First-principles data

r2SCAN+U gives Ba5Co2O10 in I422 a theoretical density of 5.03 g/cm3, a formation energy with respect to competing phases of 174 meV/atom and a total DOS at the Fermi energy of 0.54 per eV per atom. r2SCAN+U gives orthorhombic La2Co2O5 in #46 a maximum local magnetic moment of 2.49 μ_B, a magnetization of 0.00 T and an energy of the lowest non-ferromagnetic order relative to the ferromagnetic state of -57 meV per magnetic atom. PBE predicts that hexagonal LiMgGe in #189 has an average volume per atom of 19 Å3/atom. PBE against the same mixture predicts that Sr2ZrTiO6 in I4/m (compare: mixture) has a formation energy from competing phases (GGA-PBE) of 13 meV/atom. PBE predicts that monoclinic NiTaTe in #11 has an average volume per atom of 21 Å3/atom. PBE predicts that KLi2Sb in Pmmn has a total magnetic moment per atom of 0.0 Bohr magnetons per atom. r2SCAN+rVV10 predicts that orthorhombic BiCuSBr2 in #63 (nonmagnetic calculation) has an average volume per atom of 23 Å3/atom. r2SCAN+rVV10 gives Li5BiS4 in R3m a formation enthalpy of -1.2 eV/atom. G₀W₀@r2SCAN, before the exciton gives monoclinic rubidium germanium trichloride in #11 a theoretical fundamental gap from G0W0 without electron–hole interaction of 6.12 eV. r2SCAN gives orthorhombic Ca5CdSn3 in #63 a theoretical density of 4.13 g/cm3, a formation energy with respect to competing phases of 173 meV/atom, a cohesive energy E_c of 2.90 eV/atom and a total DOS at the Fermi energy of 0.62 per eV per atom. r2SCANh predicts that tetragonal LiYCl4 in #88 has a theoretical band-gap energy of 5.8 eV. r2SCAN predicts that monoclinic BaBiO(BO3) in #12 has an average volume per atom of 15 Å3/atom. r2SCAN+rVV10 gives tetragonal CaPdF4 in #140 (nonmagnetic calculation) a theoretical minimum direct energy gap of 1.48 eV. r2SCAN+D4 predicts that Hg2P2Se6 in C2/c has a theoretical band-gap energy of 1.5 eV. r2SCAN gives monoclinic Li3Al2H8(BH4) in #4 a r2SCAN high-frequency relative permittivity of 2.37. r2SCAN+rVV10 predicts that tetragonal Ba2Cu3O4Br2 in #123 has an average volume per atom of 21 Å3/atom. In the lab, Ba2Cu3O4Br2 (I4/mmm) shows a volume of 20.31 Å³/atom (diffraction). r2SCAN gives monoclinic terbium disulfide in #9 a formation enthalpy of -2.0 eV/atom. PBE gives cubic CaCePt2 in #225 a formation enthalpy of -0.9 eV/atom. r2SCAN gives tetragonal KAuC2 in #123 a formation enthalpy of 0.1 eV/atom. PBE predicts that cubic SrRuP in #198 has a theoretical density of 5.61 g/cm3, a formation energy with respect to competing phases of 169 meV/atom, a cohesive energy E_c of 4.62 eV/atom and a total DOS at the Fermi energy of 1.07 per eV per atom. r2SCAN gives hexagonal Mo2P3 in #194 an average energy of the filled Mo d states of -3.58 eV. r2SCAN gives tetragonal CsTl2LaO5 in #123 a total magnetic moment per atom of 0.0 Bohr magnetons per atom. PBEsol+DMFT at 600 K with a fixed double counting, paramagnetic gives hexagonal Li2Fe3Ni9Si4P3 in #174 (double counting: fixed, kelvin: 600) a gap in the paramagnetic DMFT spectral function of 0.0 eV, a DMFT quasiparticle mass enhancement m*/m_b of 2.1, a coefficient of the T-linear electronic heat capacity per formula unit in DMFT of 81.9 mJ/(mol K²), a maximum persistent local magnetic moment along one axis in the paramagnetic state (DMFT) of 1.1 μ_B and a highest DMFT-calculated instantaneous local moment along the quantization axis of 1.98 μ_B. r2SCAN gives cubic Mn2FeGe in #216 a formation enthalpy of -0.1 eV/atom.